First-principles data

CaCr<sub>2</sub>Nb<sub>2</sub>O<sub>9</sub> (calcium chromium niobium oxide) [Aea2] was studied in PBE+U, where its formation energy equals -2.77 eV per atom. Within PBE, TiHfCN [P4/mmm] is found to have a formation energy of -1.33 eV per atom. Within r²SCAN, TcN (technetium nitride) [P6<sub>3</sub>/mmc] is found to have a formation energy of -0.03 eV per atom. Within PBEsol, CaMnS<sub>2</sub> (calcium manganese sulfide) [R3m] (remark: not the ground state) is found to have a formation energy of -1.09 eV per atom. Hf<sub>3</sub>TiO<sub>8</sub> (hafnium titanium oxide) [Cmmm] was studied in PBEsol (remark: doubtful: it includes the strain energy of another functional's geometry), where its formation energy equals -3.42 eV per atom. Within PBEsol, SnCdF4 [R-3m] (remark: doubtful: it includes the strain energy of another functional's geometry) is found to have a formation energy of -2.16 eV per atom. As measured, MgCu2 (Fd-3m) has a formation enthalpy of -34.79 kJ/mol (powder, solution calorimetry in liquid aluminium). the Mg-Cu compound MgCu<sub>2</sub> [I4/mmm] was studied in r²SCAN+D3(BJ) (remark: doubtful: it includes the strain energy of another functional's geometry), where its formation energy equals -0.03 eV per atom. Within r²SCAN+D3(BJ), Ta<sub>2</sub>NbVO<sub>10</sub> (tantalum niobium vanadium oxide) [Amm2] (remark: doubtful: it includes the strain energy of another functional's geometry) is found to have a formation energy of -2.75 eV per atom. Within rev-vdW-DF2, PbSiCSn [Pmm2] is found to have a formation energy of 0.38 eV per atom. ScTaO<sub>4</sub> (scandium tantalum oxide) [I4<sub>1</sub>md] was studied in PBE, where its formation energy equals -3.18 eV per atom. Experimentally, HfO2 (phase not stated) has a formation enthalpy of -1094 kJ/mol. Within SevenNet-0+D3(BJ) (machine-learned potential), HfO<sub>2</sub> (hafnium oxide) [C2/m] is found to have a formation energy of -3.57 eV per atom. In<sub>2</sub>BP<sub>3</sub> [P3m1] was studied in r²SCAN, where its formation energy equals 0.00 eV per atom. Ti3MoSi4 [Pm] was studied in PBE, where its formation energy equals -0.63 eV per atom. the Au-Bi compound AuBi [P3m1] was studied in PET-OMAD-S (machine-learned potential), where its formation energy equals 0.14 eV per atom. SnSi4C5 [P3m1] was studied in PBEsol, where its formation energy equals 0.05 eV per atom. Within PW91, the Fe-Ni compound FeNi<sub>3</sub> [Cmmm] is found to have a formation energy of -0.05 eV per atom. Within MACE-MPA-0+D3(BJ) (machine-learned potential), InAgP<sub>2</sub>O<sub>6</sub> [C2] is found to have a formation energy of -1.67 eV per atom. InGa<sub>3</sub>Se<sub>4</sub> (indium gallium selenide) [P3m1] was studied in PET-MAD-S 1.6+D3(BJ) (machine-learned potential), where its formation energy equals -0.67 eV per atom. Within r²SCAN, Si<sub>2</sub>CGe [P-4m2] is found to have a formation energy of 0.29 eV per atom. spinel MgSc<sub>2</sub>S<sub>4</sub> (I41/amd starting geometry) was studied in r²SCAN, where its formation energy equals -2.07 eV per atom. AgBa3N [P63/mmc] was studied in MS2 (remark: doubtful: it includes the strain energy of another functional's geometry), where its formation energy equals -0.34 eV per atom. PbSrHfSnO<sub>6</sub> [P4/mmm] was studied in PBEsol, where its formation energy equals -2.47 eV per atom. Within r²SCAN, Ag6ZnSi [Pmm2] is found to have a formation energy of 0.09 eV per atom. Mo3CrS4Se4 [P3m1] was studied in rVV10, where its formation energy equals -0.71 eV per atom.